1. Co4P4Se3S (R3): GGA-PBEsol calculated band gap 0.86 eV
2. θ-MnN (I4/mmm, No. 139), biaxially strained by +2.4% in the (001) plane: SCAN calculated band gap 0.00 eV
3. Hf4PdGa (I422): r²SCAN calculated band gap 0.00 eV
4. ordered CsCaP0.5As0.5 (P4mm, No. 99): r²SCAN calculated band gap 1.95 eV
5. 4H-SiC (P63mc), +1.5% shear strain between [0001] and [1-100]: RS-DDH calculated band gap 3.20 eV [experiment: unstrained SiC (4H, P63mc): band gap = 3.26 eV (indirect)]
6. orthorhombic Ta3N5, biaxially strained by +2.25% in the (010) plane: HISS+SOC calculated band gap 2.56 eV
7. Sc2Co2MnCuGe4 (C222, No. 21): r²SCAN calculated band gap 0.00 eV
8. Ge3Si11 (I-4m2): GW (G₀W₀@r2SCAN) calculated band gap 1.07 eV
9. ordered ZnS0.8Te0.2 (P3m1, No. 156), uniaxial [1-100] strain of -1%: HSE calculated band gap 1.03 eV
10. YScInN3 (P3m1), -2% biaxial strain in the (0001) plane: DD-RSH-CAM calculated band gap 2.14 eV
11. RbCrS2 (R3m, No. 160), +2% equibiaxial strain in (10-10), other strain components zero: rVV10+U calculated band gap 1.36 eV
12. Fe3Al2Sn (P-3m1, No. 164): DFT-LDA calculated band gap 0.00 eV
13. ZrAuIn (F-43m, No. 216): HSE calculated band gap 0.69 eV
14. Cu3Hg2In3Te8 (P-4, No. 81): AM05 calculated band gap 0.00 eV
15. Sr2ZnPAs (P21/m, No. 11): WC calculated band gap 0.38 eV
16. Ba3In4O9 (R-3, No. 148): DD-r2SCANH calculated band gap 4.05 eV
17. KBa2BiO5 (Immm, No. 71), biaxially strained by -3% in the (010) plane: r2SCAN+D3(BJ) calculated band gap 2.26 eV
18. ordered Zr0.75Ti0.25O2 (P-43m, No. 215), biaxially strained by +0.8% in the (001) plane: HSE calculated band gap 5.12 eV
19. VH4O2BrCl (Cm, No. 8): HSE (remark: not the ground state) calculated band gap 3.68 eV
20. CsCl-type FeSi, biaxially strained by +2% in the (001) plane: TPSS calculated band gap 0.00 eV [experiment: unstrained FeSi (P213): band gap = 0.06 eV (electrical transport)]
21. W2B (I4/mcm), +4.5% uniaxial strain along [100]: HSE calculated band gap 0.00 eV [experiment: unstrained W2B (I4/mcm): band gap = 0 eV (a metal, no gap)]
22. ScAu4Sn (P6/mmm, No. 191): r²SCAN calculated band gap 0.00 eV
23. HfSn2 (I4/mmm, No. 139): HSE calculated band gap 0.00 eV
24. CdSnO3 (R-3c): r2SCAN+rVV10 calculated band gap 1.58 eV [experiment: CdSnO3 (perovskite): band gap = 3.0 eV]